DFT results

* TiSiC₂ (P3m1, trigonal), -1.5% biaxial strain in the (0001) plane: PET-OMat-S (machine-learned potential) volume 11.6 Å3/atom
* GeSi₃ (Cmcm, orthorhombic): MACE-MPA-0 (machine-learned potential) volume 21.1 Å3/atom
* BaAl2ZrO6 (R32), at 8 GPa: DFT-PBE volume 10.7 Å3/atom
* NiSi2 (Fm-3m), at 3 GPa: DFT-PBEsol volume 12.9 Å3/atom; vs expt.: NiSi2 (Fm-3m) at ambient pressure: volume = 13.17 Å³/atom (diffraction)
* HfZr₃O₈ (Pmm2, orthorhombic), -1% biaxial strain in the (001) plane: DFT-PBEsol volume 10.9 Å3/atom
* HgZnS₂ (P3m1, trigonal), at 3 GPa: Stillinger-Weber (force field) volume 21.6 Å3/atom
* Cd₂SnSiO₆ (R3, rhombohedral): DFT-PBEsol volume 11.7 Å3/atom
* BaSrCuO₃ (Imm2, orthorhombic), +1% biaxial strain in the (001) plane: DFT-PBE volume 16.6 Å3/atom